The (110) surface of monoclinic SrMg$_{11}$Ag (space group C2/m) (outermost layer Mg, subsurface Mg$_3$Ag) was studied in r2SCAN meta-GGA, where its work function equals 3.72 eV. The (100) surface of tetragonal Ta$_5$Ge$_3$ (space group I4/mcm) (outermost layer Ta, subsurface Ge) was studied in r2SCAN meta-GGA, where its work function equals 3.56 eV. Within r2SCAN meta-GGA, the (001) surface of tetragonal YHfRu$_2$ (space group P4/mmm) (outermost layer a half-occupied layer of Y, subsurface Ru) is found to have a work function of 2.53 eV. Within r2SCAN meta-GGA, the (0001) surface of trigonal Sr$_2$Ni$_3$CuSi$_2$ (space group P3m1) (outermost layer a half-occupied layer of Sr, subsurface Cu) is found to have a work function of 2.68 eV. Within r2SCAN meta-GGA, the (103) surface of BaCo2Ge2 (space group I4/mmm) (ending in Co over Ge) is found to have a work function of 3.85 eV. Within r2SCAN meta-GGA, the (110) surface of orthorhombic BaAg$_3$Al$_2$ (space group Cmcm) (outermost layer a half-occupied layer of Ag, subsurface Ba) is found to have a work function of 2.76 eV. The (10-10) surface of MnBe2 (space group P63/mmc) (ending in 2 Be over 2 Be and 2 Be) was studied in r2SCAN meta-GGA, where its work function equals 4.97 eV. Within r2SCAN meta-GGA, the (001) surface of tetragonal ThCo$_2$Sn$_2$ (space group P4/nmm) (outermost layer Co, subsurface 2 Sn) is found to have a work function of 3.66 eV. The (211) surface of skutterudite RhAs$_3$ (outermost layer a half-occupied layer of Rh, subsurface As) was studied in r2SCAN meta-GGA, where its work function equals 4.62 eV. The (001) surface of orthorhombic CoSi$_2$ (space group Cmce) (outermost layer Si, subsurface 2 Co) was studied in r2SCAN meta-GGA, where its work function equals 4.61 eV. In the lab, CoSi2 (Fm-3m) shows a work function of 4.77 eV (photoemission in ultrahigh vacuum). Within r2SCAN meta-GGA, the (010) surface of orthorhombic AgAsS (space group Pnma) (outermost layer a half-occupied layer of AgAsS, subsurface AgAsS) is found to have a work function of 4.90 eV. Within r2SCAN meta-GGA, the (110) surface of Cu3AsS4 (space group I-42m) (ending in Cu2S2 over CuAsS2) is found to have a work function of 5.78 eV.